DFT results

compound & symmetry & system & functional & result & experimental value \\
\hline
α-magnesium silver antimonide & - & Te-for-Sb substitution (Te$_\text{Sb}$), site fraction 1/8 & PBEsol & lattice constant a 9.167 Å; lattice constant c 12.66 Å; mean distance from the doped site to its 9 nearest neighbours 3.107 Å; change in volume per atom 1.250 % & - \\
ordered Mg$_{0.2}$Cd$_{0.8}$Se$_{0.2}$Te$_{0.8}$ & Cm & S-for-Te substitution (S$_\text{Te}$) (site 1 of 4), site fraction 1/12 & r2SCAN & lattice constant a 15.02 Å; lattice constant b 4.536 Å; lattice constant c 11.09 Å; mean distance from the doped site to its 4 nearest neighbours 2.585 Å; change in volume per atom -2.150 % & - \\
Pt$_{7}$Ag$_{5}$ & P2/m & Pd-for-Ag substitution (Pd$_\text{Ag}$) (next to 5 Ag and 7 Pt), site fraction 1/10 & r2SCAN & lattice constant a 6.309 Å; lattice constant b 3.990 Å; lattice constant c 7.959 Å; mean distance from the doped site to its 12 nearest neighbours 2.813 Å; change in volume per atom -0.572 % & - \\
double perovskite lanthanum zinc titanate & - & Se-for-O substitution (Se$_\text{O}$) (site 3 of 3), site fraction 1/24 & HSE06 & lattice constant a 5.616 Å; lattice constant b 5.816 Å; lattice constant c 9.784 Å; mean distance from the doped site to its 2 nearest neighbours 2.372 Å; change in volume per atom 5.226 % & - \\
MoVS2Se2 & P-6m2 & - & rVV10 & lattice constant a 3.290 Å; lattice constant c 12.50 Å & - \\
Pb5S3Se2 & C2/m & Br substituting for S (site 1 of 2), 1 in 9 & PBEsol & lattice constant a 13.94 Å; lattice constant b 4.257 Å; lattice constant c 10.54 Å; mean distance from the doped site to its 6 nearest neighbours 3.181 Å; change in volume per atom 1.534 % & - \\
A15 Cr$_{3}$Pt & - & Re-for-Pt substitution (Re$_\text{Pt}$), Re doping level: 25% & r2SCAN & lattice constant a 4.639 Å; mean distance from the doped site to its 12 nearest neighbours 2.557 Å; change in volume per atom 0.209 % & - \\
La$_{3}$InO$_{6}$ & Cmc2$_{1}$ & Pb-for-In substitution (Pb$_\text{In}$), site fraction 1/4 & HSE06 & lattice constant a 9.459 Å; lattice constant b 11.90 Å; lattice constant c 5.857 Å; mean distance from the doped site to its 4 nearest neighbours 2.200 Å; change in volume per atom 0.829 % & - \\
Sc4CNSe2 & P2/m & - & r2SCAN & lattice constant a 6.000 Å; lattice constant b 3.469 Å; lattice constant c 6.398 Å & - \\
Y$_{3}$Au$_{2}$Zn$_{3}$ & - & (010) film, ca. 10 Å thick, in the ordered crystal's own setting & PBEsol & lattice constant a 4.419 Å; lattice constant b 14.44 Å; mean distance to the nearest neighbour 2.722 Å; height between the outermost atoms 8.134 Å & - \\
CaPdZn11 & P-1 & Cu substituting for Zn (next to 1 Ca, 1 Pd and 12 Zn), 1 in 22 & r2SCAN & lattice constant a 5.094 Å; lattice constant b 6.697 Å; lattice constant c 6.781 Å; mean distance from the doped site to its 14 nearest neighbours 2.849 Å; change in volume per atom -0.709 % & - \\
Nb$_{5}$V & C2/m & - & r2SCAN & lattice constant a 10.28 Å; lattice constant b 3.260 Å; lattice constant c 6.506 Å; density 8.261 g/cm³; mean distance to the nearest neighbour 2.784 Å; β of the conventional cell 108.1 ° & - \\
ordered W$_{0.5}$Mo$_{0.5}$S$_{2}$ & Amm2 & vanadium-for-W substitution, V doping level: 16.7% & r²SCAN+D3(BJ) & lattice constant a 3.183 Å; lattice constant b 12.33 Å; lattice constant c 5.492 Å; mean distance from the doped site to its 6 nearest neighbours 2.349 Å; change in volume per atom -1.326 % & - \\
Hf$_{2}$RuPdBi$_{2}$ & Fdd2 & Cu-for-Pd substitution (Cu$_\text{Pd}$), site fraction 1/4 & r2SCAN & lattice constant a 9.062 Å; lattice constant b 9.114 Å; lattice constant c 12.79 Å; mean distance from the doped site to its 8 nearest neighbours 2.783 Å; change in volume per atom 0.066 % & - \\
Hf$_{4}$AuGeN$_{2}$ & P$\bar{6}$m2 & Ga-for-Au substitution (Ga$_\text{Au}$), site fraction 1/4 & r2SCAN & lattice constant a 3.243 Å; lattice constant c 13.60 Å; mean distance from the doped site to its 12 nearest neighbours 3.078 Å; change in volume per atom -0.123 % & - \\
Sc$_{6}$ZnSnN$_{8}$ & P$\bar{4}$2m & - & r2SCAN & lattice constant a 4.878 Å; lattice constant c 9.646 Å & - \\
NbMnIrAl & F-43m & Ga substituting for Al, 25% Ga & r2SCAN & lattice constant a 6.088 Å; mean distance from the doped site to its 8 nearest neighbours 2.644 Å; change in volume per atom 0.067 % & - \\
molybdic anhydride-II & P2$_{1}$/m & - & r²SCAN+rVV10 & lattice constant a 3.905 Å; lattice constant b 3.677 Å; lattice constant c 7.075 Å & a = 3.954, b = 3.687, c = 7.095 Å (on the paper's own axes) \\
SrPdZnGa & R3m & - & r2SCAN & lattice constant a 4.381 Å; lattice constant c 16.43 Å & - \\
Fr$_{2}$Pd$_{3}$Te$_{4}$ & Fmmm & Cs-for-Fr substitution (Cs$_\text{Fr}$), site fraction 1/8 & r2SCAN & lattice constant a 6.993 Å; lattice constant b 12.03 Å; lattice constant c 15.14 Å; mean distance from the doped site to its 17 nearest neighbours 4.186 Å; change in volume per atom -0.312 % & - \\
HfSnO4 & Pmmm & Bi substituting for Hf (site 2 of 2), 1 in 4 & r2SCAN & lattice constant a 3.243 Å; lattice constant b 6.852 Å; lattice constant c 6.851 Å; mean distance from the doped site to its 6 nearest neighbours 2.184 Å; change in volume per atom 2.736 % & - \\
Heusler Co2MnGa & Fm-3m & Ni substituting for Mn, 1 in 8 & PBEsol & lattice constant a 5.630 Å; mean distance from the doped site to its 8 nearest neighbours 2.424 Å; change in volume per atom -0.186 % & - \\
Nb$_{2}$MoSi$_{2}$ & P4/mbm & Cr-for-Mo substitution (Cr$_\text{Mo}$), site fraction 1/6 & r2SCAN & lattice constant a 6.578 Å; lattice constant c 3.532 Å; mean distance from the doped site to its 4 nearest neighbours 2.558 Å; change in volume per atom -0.244 % & - \\
ZrTaIr2Si2 & P21/m & - & r2SCAN & lattice constant a 6.482 Å; lattice constant b 3.872 Å; lattice constant c 7.323 Å & - \\
Ca$_{2}$MgAg$_{3}$ & P$\bar{3}$m1 & Hf-for-Ca substitution (Hf$_\text{Ca}$) (site 2 of 3), site fraction 1/12 & r2SCAN & lattice constant a 5.034 Å; lattice constant c 12.28 Å; mean distance from the doped site to its 8 nearest neighbours 2.856 Å; change in volume per atom -1.462 % & - \\
4Hc-TaSe2 & P63mc & I substituting for Se (site 2 of 4), 1 in 24 & r²SCAN+D3(BJ) & lattice constant a 3.455 Å; lattice constant c 25.81 Å; mean distance from the doped site to its 3 nearest neighbours 2.830 Å; change in volume per atom 1.084 % & - \\
molybdenum diarsenide & C2/m & Ca-for-Mo substitution (Ca$_\text{Mo}$), Ca doping level: 16.7% & r2SCAN & lattice constant a 9.268 Å; lattice constant b 3.374 Å; lattice constant c 7.836 Å; mean distance from the doped site to its 11 nearest neighbours 2.947 Å; change in volume per atom 5.355 % & - \\
tetradymite (Bi$_{2}$Te$_{2}$S) & R$\bar{3}$m & Se-for-Te substitution (Se$_\text{Te}$), site fraction 1/14 & r²SCAN+D3(BJ) & lattice constant a 4.243 Å; lattice constant c 30.41 Å; mean distance from the doped site to its 3 nearest neighbours 2.853 Å; change in volume per atom -0.747 % & - \\
Zr2Mo2C3 & P-1 & Cl substituting for C (next to 3 Mo and 3 Zr), 1 in 15 & r2SCAN & lattice constant a 3.233 Å; lattice constant b 5.542 Å; lattice constant c 5.762 Å; mean distance from the doped site to its 6 nearest neighbours 2.437 Å; change in volume per atom 2.086 % & - \\
ordered Sr$_{0.75}$Ca$_{0.25}$S & P4/mmm & - & HSE06 & lattice constant a 4.217 Å; lattice constant c 11.90 Å; density 3.382 g/cm³; mean distance to the nearest neighbour 2.931 Å; shortest distance between two atoms 2.897 Å & - \\
MnIn$_{2}$SnO$_{6}$ & R3 & - & PBEsol & lattice constant a 5.439 Å; lattice constant c 14.40 Å & - \\
W3Mo2Ge2Si8 & C2/m & In substituting for Ge, 1 in 6 & r2SCAN & lattice constant a 7.936 Å; lattice constant b 4.581 Å; lattice constant c 12.11 Å; mean distance from the doped site to its 10 nearest neighbours 2.706 Å; change in volume per atom 1.094 % & - \\